Computed values

## Pb6SSe4Te (space group P3m1), +2.4% biaxial strain in the (0001) plane, other dimensions held
DFT-PBEsol results
calculated band gap: 0.29 eV

## triclinic C₆H₂₂Br₄N₂Sn (space group P1̄, no. 2), using the C₆H₂₂Cl₄N₂Sn cell parameters
DSH results
calculated band gap: 6.81 eV

## monoclinic CH₃I (space group P2₁/c, no. 14)
DFT (LDA) results
remark: doubtful: it includes the strain energy of another functional's geometry
formation energy: -0.21 eV per atom

## tetragonal Nb₅W₄Ta (space group P4/mmm, no. 123)
r2SCAN+rVV10 results
volume: 16.9 Å³ per atom

## orthorhombic Cu₂AlBS₄ (space group Aem2, no. 39)
DFT-PBEsol results
remark: doubtful
hole mass (harmonic mean over directions): 0.777 m_e

## C2N4O4S3 (space group C2/c), at 4.5 GPa
DFT (LDA) results
volume: 11.8 Å³ per atom
measured: C2N4O4S3 (C2/c) at ambient pressure: volume 15.61 Å³/atom (293 K, diffraction)

## AgCu2GaS4 (space group Pmn21), -3% uniaxial strain along [001], other dimensions held
DFT (r2SCAN) results
reflectance at 589 nm: 3.356 %
refractive index at 589 nm: 1.184
extinction coefficient at 589 nm: 0.361
refractive index at 193 nm: 2.239
extinction coefficient at 193 nm: 1.424

## SnTaMoS6 (space group P3m1), at 3 GPa
r2SCAN+rVV10 results
lattice constant a: 3.405 Å
lattice constant c: 16.92 Å
density: 5.746 g/cm³
mean distance to the nearest neighbour: 2.470 Å
shortest distance from S to its first shell of neighbours: 2.439 Å
longest distance from S to its first shell of neighbours: 2.501 Å

## trigonal Hf₃NbC₂Si₂ (space group P3m1, no. 156), uniaxial strain ε = +3% along [11̄00]
DFT (r2SCAN) results
density of states within about 0.2 eV of the Fermi level: 0.412 states/eV per atom
energy relative to the unstrained cell: 7.136 meV/atom
uniaxial stress, positive in tension: 5.337 GPa

## monoclinic BiS₂ (bismuth disulfide) (space group C2/m, no. 12), uniaxial strain ε = -1.6% along [001]
r2SCAN+D3(BJ) results
longest distance from Bi to its first shell of neighbours: 3.386 Å
mean transverse strain: 0.232 %

## monoclinic La₂Cu₂Au₃ (space group C2/m, no. 12), at a pressure of 3 GPa
DFT-PBEsol results
reflectance at 589 nm: 54.65 %
refractive index at 589 nm: 2.586
extinction coefficient at 589 nm: 3.155
refractive index at 193 nm: 1.397
extinction coefficient at 193 nm: 2.002

## tetragonal MgSn₃O₄ (space group I4mm, no. 107)
HSE06+D3(BJ) results
calculated band gap: 1.94 eV